Calculated properties

Compound, Space group, System, observed, Theory, Result
Ruddlesden–Popper Li2Nb2O7Sr, I4/mmm, -, volume = 11.76 Å³/atom (diffraction), SevenNet-l3i5 (machine-learned potential), atomic volume 12.4 Å³ per atom
CuH2O2P, C2/m, -, -, PBE+D3(BJ), hole effective mass (harmonic mean over directions) 4.149 m_e
F2Mg, Imma, initial structure: Imma, F2Mg (P42/mnm): band gap = 12.4 eV (reflectance), PBE0, computed minimum direct band gap 9.338 eV
FeLa2LiO6, R-3, +2.4% isotropic strain within the (0001) plane, -, DFT (PBEsol), electron band mass 1.17 m_e
MnO2, P42nm, +0.5% [110] uniaxial strain, "unstrained MnO2 (β): band gap = 0.26 eV (thermal gap from intrinsic conduction, intrinsic conductivity vs temperature)", DFT (PBE), computed band gap 0.47 eV
Cd3Zn2S3Se2, Cm, +2.25% uniaxial strain along [001], -, r2SCAN meta-GGA, atomic volume 24.4 Å³ per atom
CuInO2, P63/mmc, on the lattice of CuScO2, -, DFT (PBEsol), elastic stiffness constant C33 443.9 GPa; elastic stiffness constant C44 2.38 GPa; Poisson's ratio νH in the Hill approximation 0.441
ordered InP0.25As0.75, R3m, -, -, DFT (PBEsol), lowest optical phonon frequency at Γ (imaginary shown as negative) 35.54 cm⁻¹